First-principles data

HISS predicts that Au at the Pd position (Au<sub>Pd</sub>) in PdF<sub>4</sub> (palladium(IV) fluoride) (I4<sub>1</sub>md, #109) (1/8 substitution) has a computed largest energy gap near the Fermi level of 3.149 eV, a computed E<sub>LUMO</sub> − E<sub>HOMO</sub> of 3.149 eV, a total magnetic moment per cell of 1 μB and a largest atomic spin magnetic moment of 0.475 μB.
r2SCAN predicts that Mg<sub>4</sub>Pb<sub>8</sub>Se<sub>11</sub>I (P-3m1, #164) has a computed largest energy gap near the Fermi level of 0.548 eV and a computed E<sub>LUMO</sub> − E<sub>HOMO</sub> of 0.000 eV.
HSE06 predicts that GaAlB<sub>2</sub>As<sub>4</sub> (Amm2, #38) has a computed largest energy gap near the Fermi level of 1.351 eV and a computed E<sub>LUMO</sub> − E<sub>HOMO</sub> of 1.351 eV.
HSE06 gives ilmenite nickel titanium oxide (remark: not the ground state) a computed largest energy gap near the Fermi level of 4.079 eV, a computed E<sub>LUMO</sub> − E<sub>HOMO</sub> of 4.079 eV and a largest atomic spin magnetic moment of 1.740 μB. In the lab, it shows an ordered moment of 2.2 μB (trigonal, for Ni, 4.2 K).
r2SCAN gives B at the Si position (B<sub>Si</sub>) (site 1 of 2) in δ′-strontium metasilicate (1/8 substitution) a computed largest energy gap near the Fermi level of 4.239 eV and a computed E<sub>LUMO</sub> − E<sub>HOMO</sub> of 1.187 eV.
HISS gives alpha-silver gallate (R-3m, #166) a computed largest energy gap near the Fermi level of 2.921 eV and a computed E<sub>LUMO</sub> − E<sub>HOMO</sub> of 2.921 eV. Experiment gives it a band gap of 2.5 eV (3-layer polytype, powder, diffuse reflectance).
RS-DDH gives Ga3Al2As5 (Cm) a computed largest energy gap near the Fermi level of 1.430 eV and a computed E<sub>LUMO</sub> − E<sub>HOMO</sub> of 1.430 eV. When Al0.40Ga0.60As (alloy, F-43m) is measured, the band gap is 1.92 eV (film, 296 K, band-edge photoluminescence peak energy, composition by AES).
LDA gives C substituting for Ga in hexagonal YGaO3 (P63cm) (1 in 6) a computed largest energy gap near the Fermi level of 2.358 eV and a computed E<sub>LUMO</sub> − E<sub>HOMO</sub> of 0.000 eV.